Cu2HgTiSe2Te2 in Fmm2; r2SCAN+rVV10; energy of formation: -0.4 eV/atom
HgSnBiAs in I212121; PET-OMAD-S (machine-learned potential); energy of formation: 0.1 eV/atom
Li2SiN2 in I4/mmm, keeping the Li2CN2 lattice; PBEsol; mean distance to the nearest neighbour: 1.717 Å; mean distance from the Si site to its 2 nearest neighbours: 1.577 Å
MgCd2WN4 in I-42m; r²SCAN; lowest optical phonon at the zone centre (negative if imaginary): 114.2 cm⁻¹; mean lattice thermal conductivity at 300 K: 18.09 W/(m K); lattice thermal conductivity across the c axis at 300 K: 18.62 W/(m K); lattice thermal conductivity along the c axis at 300 K: 17.05 W/(m K); mean lattice thermal conductivity at 300 K with a single isotope of each element: 18.83 W/(m K)
Ba4Te3S in Pm-3m; r2SCAN+D3(BJ); energy of formation: -2.2 eV/atom
Y3Ag3ZrTe8 in R-3m; LDA (remark: doubtful: the gap is so narrow that the bands may be inverted); mean electron mass: 0.43 m_e
AuGeBi in P3m1; HSE06; computed band gap: 0.0 eV
YLuInO2 in I4mm; MACE-MPA-0 (machine-learned potential); shear modulus (Hill average): 20.22 GPa; Young's modulus (Hill average): 53.83 GPa; elastic constant C11: 119.9 GPa; elastic constant C12: 42.46 GPa; elastic constant C13: 29.78 GPa; elastic constant C33: 62.61 GPa
quaternary Heusler MnCoNiSn, (001) biaxial strain, ε = +0.5%; LDA; net moment: 1.2 μB/atom; vs expt.: unstrained MnCoNiSn (F-43m): saturation moment per atom = 1.2 μB (5 K, magnetisation isotherm to 50 kOe)
YNiAg in Cmcm; r²SCAN; density of states within about 0.2 eV of the Fermi level: 0.556 states/eV per atom; Drude plasma energy (mean over directions): 3.767 eV; resistivity times mean free path, ρλ (mean over directions): 15.82 10⁻¹⁶ Ω m²
MnCo5 in P-62m; MEAM (force field) (remark: without LO-TO splitting); top optical phonon: 266 cm-1
HgSe in P42/mnm; r²SCAN; energy of formation: -0.2 eV/atom; vs expt.: HgSe (sphalerite, F-43m): formation enthalpy = -59.413 kJ/mol (298 K)
LiNbO2 in P63/mmc; PBEsol+DMFT; largest lasting moment of a d shell in the paramagnet: 0.017 μB; largest instantaneous moment of a d shell: 1.511 μB
Mg3Sc4Ti in P4/mmm; HSE06; density of states within about 0.2 eV of the Fermi level: 0.574 states/eV per atom
W2CuPd3 in Pmm2; r²SCAN; lowest optical phonon at the zone centre (negative if imaginary): 65.40 cm⁻¹
Zr3RuCd2 in P4/mmm, keeping the Ti3RuCd2 lattice; PBEsol (remark: without LO-TO splitting); top optical phonon: 264 cm-1
Nb2Mo3Si in Cmmm; LDA (remark: doubtful: it includes the strain energy of another functional's geometry); energy of mixing from Nb5Si and Mo5Si in the Cmmm structure: -42.28 meV/atom
LiCo2Ge in I4/mmm; WC; density of states within about 0.4 eV of the Fermi level: 0.869 states/eV per atom
MgTiRu2 in P4/mmm, keeping the MgVRu2 lattice; PBEsol; resistivity times mean free path, ρλ (in the basal plane): 7.043 10⁻¹⁶ Ω m²; resistivity times mean free path, ρλ (along c): 6.235 10⁻¹⁶ Ω m²
double perovskite Ba2ScSbO6, (001) biaxial strain, ε = +1.5%; SCAN; volume: 14 Å³/atom
PtNi2Al3 in P4/mmm; PBEsol; volume: 13 Å³/atom
Ba2LaNbO6 in C2/m; PBEsol (remark: without LO-TO splitting); top optical phonon: 752 cm-1
Ru2Pt3 in R-3m, +0.8% biaxial strain in the (0001) plane; PBEsol (remark: without LO-TO splitting); top optical phonon: 269 cm-1
La4Ga4O4Se3S5 in Pm; r²SCAN; volume: 19 Å³/atom